First-principles data

Formula  Symmetry  System  experiment  Functional  Remark  Result
ordered CoSe0.5S1.5  P2_12_12_1  -  -  r2SCAN  -  magnetic moment per atom 0.33 μB per atom
strontium oxide  R3m  -  -  r2SCAN  -  magnetic moment per atom 0.00 μB per atom
CaGdLuO4  Pnma  -  -  r2SCAN  -  E_f -3.59 eV per atom
K2Pt2Zn3C6  P-3m1  -  -  r2SCAN+rVV10  -  magnetic moment per atom 0.00 μB per atom
(C16H17ONSe)(C16H17O2N)  P1  -  -  r2SCAN+D4  -  G 5 GPa; modulus of elasticity 12 GPa
Hf2CuZnGe2  Pmc2_1  -  -  r2SCAN  -  B0 139 GPa
Mg2BeAsCl3  P-3m1  -  -  HSE06  -  calculated direct gap Eg^dir 2.44 eV
FeCo4Al  C2/m  -  -  r2SCAN  -  magnetic moment per atom 1.61 μB per atom
Zn4Be6Ge3Si7N20  Pm  -  -  HSE06  -  atomic volume 9.3 Å3/atom
CuVO3  R3c  -  -  r2SCAN+U  -  atomic volume 9.8 Å3/atom
Ir8Ge7B  Pm  -  -  r2SCAN  -  G 66 GPa; modulus of elasticity 177 GPa
Bi2O3  Fd-3m  -  Bi2O3 (β, tetragonal, P-421c): band gap 2.58 eV  HSE06  -  calculated direct gap Eg^dir 4.22 eV
selenium dioxide  P2_1  -  -  r2SCAN+rVV10  -  hole self-trapping energy 0.42 eV; position of the hole polaron level relative to the valence band edge 1.79 eV
fcc rhodium  -  -  volume 13.75 Å³/atom (diffraction)  r2SCAN  -  atomic volume 13.7 Å3/atom
Ba3Sr3In2Ir2O12  R32  -  -  r2SCAN  -  E_f -2.28 eV per atom
Hf2Ta4C5  P3112  -  -  r2SCAN  -  atomic volume 12.4 Å3/atom
Lu2NiSi6  Cmmm  -  -  r2SCAN  -  magnetic moment per atom 0.00 μB per atom
KC2Sb  Immm  -  -  r2SCAN  -  G 32 GPa; modulus of elasticity 78 GPa
Mg14InPb  P4/mmm  -  -  r2SCAN  -  G 21 GPa; modulus of elasticity 54 GPa
ZnAl2SiN4  Pc  -  -  r2SCAN  -  G 128 GPa; modulus of elasticity 319 GPa
LaGdCl6  R3  -  -  r2SCAN  the magnetic order is undecided  magnetic moment per atom 0.88 μB per atom
Pt3InGe5  Imm2  -  -  r2SCAN  -  G 27 GPa; modulus of elasticity 75 GPa
MnFe3Al4(103) slab  P4/mmm  -  -  r2SCAN  -  specific surface energy 1.72 J/m²
NaLa12Sn2VO24  R3  -  -  r2SCAN  -  magnetic moment per atom 0.00 μB per atom
Mg24IrN15  R-3  (11-20) surface  -  r2SCAN  -  specific surface energy 1.32 J/m²
Cs8NiPt3As8  C2/m  (100) surface, slab: large  -  the study of adsorption in HSE06 (starting from r2SCAN's structures)  -  ΔE_ads(CO) at the HSE06 level -0.52 eV
Zr3NbC4  R-3m  neutral carbon monovacancy  -  r2SCAN  -  M_tot(with vacancy) − M_tot(pristine) 0.00 Bohr magnetons
monoclinic sodium hexafluoroscandate  -  -  -  r2SCAN+rVV10  -  G 27 GPa; modulus of elasticity 68 GPa
Co18Ni14IrCu8Au2  R-3m  -  -  r2SCAN  -  E_f 0.04 eV per atom
Sr2Pt2Al  Fdd2  -  -  r2SCAN  -  B0 68 GPa
Al3Si33BC36  Cm  -  -  r2SCAN  -  G 190 GPa; modulus of elasticity 443 GPa
La12OCl34  Pm  -  -  r2SCAN  -  D_calc 3.73 g/cm³; E_hull (compound itself excluded from the hull) 32 meV/atom; atomization energy per atom 4.81 eV per atom